A neutral vacancy on the tellurium sublattice (site 3 of 4) in WSTe (P3m1, #156) (36-site supercell, all Δμ = 0 relative to the elemental phases) was studied in PET-OMAD-S (machine-learned potential) (remark: doubtful: it includes the strain energy of another functional's geometry), where its E_f equals 2.08 eV. The (311) surface of fluorite-type PtAl2 (Fm-3m) (10.7 Å film) was studied in DFT (PBEsol), where its mean nearest-neighbor separation equals 2.488 Å, its extent of the slab's atomic coordinates along the surface normal equals 9.517 Å and its min. internuclear distance equals 2.433 Å. Within r2SCAN meta-GGA, a (001)-oriented tetragonal rutile tin(IV) oxide surface (8.0 Å slab) (remark: doubtful: it includes the strain energy of another functional's geometry) is found to have a surface energy per unit area of 2.31 J m⁻². AuAg (R3̄m, #166) was studied in revPBE, where its density of states within about 0.2 eV of the Fermi energy equals 0.290 states/eV per atom and its mean Fermi speed equals 13.18 10⁵ m/s. TaMoC₂ (P6̄m2, #187) was studied in r2SCAN meta-GGA, where its cell parameter a equals 2.973 Å and its unit cell dimension c equals 5.690 Å. Bismuth on the tin site in Sn₂STe (R3̄m, #166) (1/14 substitution) was studied in DFT (PBE), where its theoretical energy gap between occupied and unoccupied states equals 0.000 eV. Within PBE0, inverse spinel MgGa2O4 (Imma) is found to have a theoretical largest spacing between adjacent energy levels near the Fermi level of 5.248 eV and a theoretical energy gap between occupied and unoccupied states of 5.248 eV. YPbPS (P4/mmm, #123) was studied in DFT (PBEsol), where its cell parameter a equals 4.056 Å, its unit cell dimension c equals 5.758 Å, its D_calc equals 6.298 g/cm³, its mean nearest-neighbor separation equals 2.868 Å and its min. internuclear distance equals 2.868 Å. Within MACE-MPA-0 (machine-learned potential), a neutral K vacancy in K2PdCl4 (P4/mmm) (28-atom cell, from the pure elements) is found to have an E_f of 3.67 eV. Within DFT (PBE), a (010)-oriented FeB-type zirconium monogermanide surface (5.9 Å slab) is found to have a surface energy per unit area of 1.47 J m⁻². rock-salt LaTe (Fm-3m) was studied in DFT (PBE), where its cell parameter a equals 6.488 Å. Experiment gives it a = 6.41 Å (rock-salt). Within PBE+rVV10L, 1T-hafnium(IV) selenide is found to have a theoretical minimum direct band gap of 1.353 eV. In experiments on it, the smallest direct gap is 2.02 eV (1T, reflectivity). Titanium on the tantalum site in ScTaMo₄ (F4̄3m, #216) (1/4 substitution) was studied in MACE-MPA-0 (machine-learned potential), where its substitution energy E_sub equals 0.07 eV. a (110)-oriented AgPb surface (Pm3̄m, #221) (15.5 Å slab) was studied in DFT (PBE), where its density of states within about 0.2 eV of the Fermi energy equals 0.464 states/eV per atom. Within WC, a (112̄0)-oriented BaAgAs surface (P6₃/mmc, #194) (4.6 Å slab) is found to have a theoretical minimum direct band gap of 0.987 eV. Within DFT (PBE), a (110)-oriented orthorhombic chromium(III) vanadate surface (Cmcm, #63) (4.6 Å slab) is found to have a surface energy per unit area of 0.45 J m⁻². Within DFT (PBEsol), a (010)-oriented Hf₂SiSn surface (P2₁/m, #11) (3.9 Å slab) is found to have a surface energy per unit area of 1.67 J m⁻². Within DFT (PBEsol), SnSi₅ (P3m1, #156) is found to have a cell parameter a of 3.969 Å and a unit cell dimension c of 9.760 Å. A (112̄0)-oriented surface of Ag₂F (disilver monofluoride) (P3̄m1, #164) (7.2 Å slab) was studied in DFT-LDA, where its mean nearest-neighbor separation equals 2.378 Å, its extent of the slab's atomic coordinates along the surface normal equals 5.864 Å and its min. internuclear distance equals 2.359 Å. Within r2SCAN meta-GGA, indium on the germanium site (site 2 of 2) in Ge₃SiO₈ (C2, #5) (1/6 substitution) is found to have a substitution energy E_sub of 3.50 eV. Selenium on the iodine site in a sheet of In₂SbI (11.1% Se doping) was studied in DFT (PBE), where its theoretical largest spacing between adjacent energy levels near the Fermi level equals 0.717 eV and its theoretical energy gap between occupied and unoccupied states equals 0.000 eV. Arsenic on the silicon site (site 3 of 11) in GeSi₁₁ (P3m1, #156) (1/33 substitution) was studied in PET-OMat-S (machine-learned potential), where its substitution energy E_sub equals 0.36 eV. Within DFT (PBE), zirconium on the tantalum site (next to 10 Al and 2 Ta) in Ta₃Al₅ (Pmmm, #47) (16.7% Zr doping, +1.2% biaxial strain in the (010) plane) is found to have a density of states within about 0.4 eV of the Fermi energy of 0.472 states/eV per atom. Within DFT (PBEsol), a (100)-oriented CsNa₃O₂ surface (C2/m, #12) (13.4 Å slab) is found to have an E_vac − E_CBM of 1.52 eV. Be₂BrCl₃ (Cm, #8) was studied in PET-OMAD-S+D3(BJ) (machine-learned potential), where its V/N equals 21.8 Å³/atom. Within DFT (PBE), a neutral vacancy on the molybdenum sublattice (site 2 of 2) in MgP₂Mo₂O₁₀ (P1, #1) (30 atoms/cell) is found to have a total spin magnetic moment of the cell of 2 μ_B. Within BLYP, a neutral Sn-on-Cd antisite in CdSnO3 (R32) (30-atom cell) is found to have a theoretical energy gap between occupied and unoccupied states of 0.000 eV. a (112̄0)-oriented delafossite silver indium oxide surface (6.6 Å slab) was studied in PET-OMat-S (machine-learned potential), where its surface energy per unit area equals 0.78 J m⁻². RbAlHf₂S₄O₂ (Cmmm, #65) was studied in DFT (PBE), where its D_calc equals 5.000 g/cm³, its mean nearest-neighbor separation equals 2.262 Å, its cell parameter a equals 8.118 Å, its b-axis lattice constant equals 10.16 Å, its unit cell dimension c equals 5.069 Å and its mean nearest-neighbor distance d_NN(O) equals 1.869 Å. Within DFT (PBE), BaCaTi₂O₆ (P4/mmm, #123) is found to have an excess enthalpy over a mechanical mixture of Pm3̄m BaTiO₃ and Pm3̄m CaTiO₃ of 11.04 meV/atom. Within DFT (PBEsol), the (010) surface of Ba2LaSbO6 (C2/m) (12.1 Å film) is found to have an E_vac − E_VBM of 4.94 eV. a (010)-oriented Sc₂TiSiO₇ surface (Cm, #8) (8.7 Å slab) was studied in DFT (PBEsol), where its E_vac − E_VBM equals 6.40 eV.